Computed values

MnCo₅Tl₆ [#65] | PBEsol | volume 16 Å³ per atom
Ba₃Sn₂O₇ [#65], biaxial ε_∥ = -1.6%, (100) plane | r2SCAN | volume 15 Å³ per atom
TaVZr2Se8 [P-1] | rVV10 | volume 24 Å³ per atom
Cu₃AgZn₂Si₂Te₈ [#5], biaxial ε_∥ = +0.5%, (010) plane | PET-OMAD-S (machine-learned potential) | volume 27 Å³ per atom
Pt₂Cu₃Al₅ [#123] | EAM (force field) (remark: doubtful: it relaxed to a cell whose proportions differ from the given one's by over 8%) | volume 15 Å³ per atom
Sc₂TaNbO₈ [#30], biaxial ε_∥ = -1.2%, (001) plane | r2SCAN | volume 11 Å³ per atom
Mg3As2 [C2/m] | r2SCAN | volume 22 Å³ per atom [measured: Mg3As2 (Pn-3m): volume 22.70 Å³/atom (diffraction)]
SrZnBiF [#129], biaxial ε_∥ = +1.5%, (001) plane | N12 | volume 23 Å³ per atom
ReMn₂Ga [#225] | vdW-DF-cx | volume 12 Å³ per atom
Zr₂Re₂STe₇ [#156] | r2SCAN+rVV10 | volume 27 Å³ per atom
Mg₁₂Ag₂AlGa [#65], biaxial ε_∥ = +0.5%, (001) plane | PBEsol | volume 21 Å³ per atom
Mo₃Pt₅ [#123] | HSE06 | volume 15 Å³ per atom
Ta₃Ag [#65], at a pressure of 8 GPa | TPSS | volume 17 Å³ per atom
Sn₂BiScSe₂S₃ [#8] | r2SCAN | volume 27 Å³ per atom
Cs₂TlAlCl₆ [#225], biaxial ε_∥ = -0.75%, (111) plane | r2SCAN | volume 31 Å³ per atom
YTaPb [#129] | BEEF-vdW | volume 25 Å³ per atom
Cs₂PbTe₂ [#72], biaxial ε_∥ = +2.4%, (001) plane | r2SCAN | volume 53 Å³ per atom
Fe₂Co₃ [#156], -1% axial strain in the [0001] direction | PBEsol | volume 11 Å³ per atom
Zr6PdSe2 [P-62m], at 15 GPa | r2SCAN | volume 18 Å³ per atom
Sr2OSe [P4/nmm] | SevenNet-0 (machine-learned potential) | volume 25 Å³ per atom
Ni3Pd3InSn [Pm], +2% biaxial strain in the (010) plane | PBEsol | volume 14 Å³ per atom
AuPdNiGa [#47] | r2SCAN | volume 14 Å³ per atom
Rb2InH5 [P4/mmm] | LDA | volume 18 Å³ per atom
Lu2CN2O2 [P63/mmc] | PBEsol | volume 13 Å³ per atom